{"formula": "lanthanum lutetium oxide", "sg": "P3m1, No. 156", "case": "biaxially strained by +2.4% in the (0001) plane", "xc": "GW (G₀W₀@PBE)", "remark": "doubtful: the result may have an error that comes from the set-up or the analysis", "calculated minimum vertical band gap [eV]": 5.291, "experiment": "LaLuO3 (Pnma): optical gap 5.6 eV (at an unstated temperature, on a single crystal)"}
{"formula": "NbTaKNaO6", "sg": "R3, No. 146", "xc": "HSE06@PBE", "calculated minimum vertical band gap [eV]": 6.214}
{"formula": "ZrTiO4", "sg": "I-4m2", "xc": "HSE06 hybrid DFT", "calculated minimum vertical band gap [eV]": 3.998, "experiment": "ZrTiO4 (alloy, Pbcn): band gap 3.65 eV (diffuse reflectance at room temperature)"}
{"formula": "Nb2TaAsO10", "sg": "Pm, No. 6", "xc": "HSE06@PBE", "calculated minimum vertical band gap [eV]": 3.827}
{"formula": "SnCd2GeO6", "sg": "R3, No. 146", "case": "(0001) plane strained biaxially by +1%, remaining dimensions unchanged", "xc": "HSE06@PBE", "calculated minimum vertical band gap [eV]": 1.891}
{"formula": "ordered Sn0.25Si0.75O2", "sg": "R3m, No. 160", "case": "in the unit cell of GeSi3O8", "xc": "HSE06@PBE", "calculated minimum vertical band gap [eV]": 5.782}
{"formula": "Hf3ZrO8", "sg": "P-4m2", "case": "+2% biaxial strain in the (100) plane", "xc": "HSE06@PBE", "calculated minimum vertical band gap [eV]": 6.381}
{"formula": "ordered Mg0.5Zn0.5O", "sg": "R3m, No. 160", "case": "biaxially strained by +1.2% in the (0001) plane", "xc": "RPBE", "calculated minimum vertical band gap [eV]": 1.630, "experiment": "Mg0.5Zn0.5O (alloy, P63mc): band gap 4.5 eV (film)"}
{"formula": "Sc4Li12SO11", "sg": "Amm2, No. 38", "xc": "B3LYP", "calculated minimum vertical band gap [eV]": 1.413}
{"formula": "GeTe", "sg": "Pnma", "xc": "DFT-LDA", "remark": "doubtful: the gap is so narrow that the bands may be crossed or inverted", "calculated minimum vertical band gap [eV]": 0.119}
{"formula": "ScBCO", "case": "two-dimensional structure, in the unit cell of GaBCO", "xc": "GGA-PBE", "calculated minimum vertical band gap [eV]": 0.224}
{"formula": "AlGaInAs3", "sg": "Imm2, No. 44", "xc": "HSE06@PBE", "calculated minimum vertical band gap [eV]": 1.206}
{"formula": "SnZr2GeO8", "sg": "Cmm2, No. 35", "xc": "rSCAN", "calculated minimum vertical band gap [eV]": 3.128}
{"formula": "indium monoselenide", "case": "two-dimensional structure", "xc": "HSE06 hybrid DFT", "calculated minimum vertical band gap [eV]": 2.282}
{"formula": "ordered Sn0.25Si0.75", "sg": "R3, No. 146", "xc": "HSE06@PBE", "calculated minimum vertical band gap [eV]": 1.061}
{"formula": "ordered In0.125Al0.875N", "sg": "P3m1, No. 156", "case": "(10-10) plane strained biaxially by +2%, remaining dimensions unchanged", "xc": "GGA-PBEsol", "calculated minimum vertical band gap [eV]": 1.239}